At the r2SCAN+rVV10 level, CrAl2S4 (space group #87) shows a volume per atom of 21.1 Å³ per atom.
At the DFT (r2SCAN) level, TiKCl3 (space group #62) shows a ΔHf of -2.00 eV atom⁻¹.
At the r2SCAN+rVV10 level, CrI2 (space group #71) shows a volume per atom of 38.6 Å³ per atom. In experiments on CrI2 (Cmc21), the volume is 33.43 Å³/atom (diffraction).
At the DFT-PBE level, PbSe (space group #148) shows a ΔHf of -0.46 eV atom⁻¹. In the lab, PbSe (Fm-3m) shows a formation enthalpy of -102.9 kJ/mol (298 K).
According to r2SCAN+rVV10, FeKCl4 (space group #216) has a ρ of 0.89 g cm⁻³, an energy relative to competing phases of 165 meV per atom and an atomization energy per atom of 3.28 eV atom⁻¹.
According to DFT (r2SCAN), AlCu5S4 (space group #111) has a ΔHf of -0.41 eV atom⁻¹.
According to r2SCAN+rVV10, Gd4C2OF2 (space group #164) has a magnetization M of 3.11 Bohr magnetons per atom.
At the DFT-PBEsol level, LiF (space group Fm-3m) shows a volume per atom of 8.1 Å³ per atom. As measured, it has a volume of 8.17 Å³/atom (diffraction).
According to r2SCAN+U, Li4Co3O10P2 (space group #5) has a maximum local moment m_max of 2.52 μ_B, a net magnetization of 0.00 T and an E(lowest non-FM order) − E(FM) of -27 meV per magnetic atom.
At the r2SCAN+U level, GaFeAs2O8 (space group #10) shows a magnetization M of 0.00 Bohr magnetons per atom.
At the DFT-PBE level, ordered AgTe0.5S1.5 (space group #9) shows a calculated E_gap of 1.34 eV.
According to PBE force theorem, mean field, Ni2MnVSb2 (space group #122) (transition: Curie) has a mean-field Curie temperature from the magnetic force theorem of 606 K.
According to DFT (r2SCAN), CdNa2H4 (space group #55) has a volume per atom of 12.7 Å³ per atom.
At the DFT (r2SCAN) level, Tc2NbZr (space group #225) shows a magnetization M of 0.00 Bohr magnetons per atom.
According to DFT (r2SCAN), MnLi2TeSe (space group #160) has a volume per atom of 23.8 Å³ per atom.
According to DFT (r2SCAN), Nb6Al3O11 (space group #164) has a ρ of 6.03 g cm⁻³, an energy relative to competing phases of 129 meV per atom, an atomization energy per atom of 6.57 eV atom⁻¹ and a density of states at the Fermi level of 0.32 per eV per atom.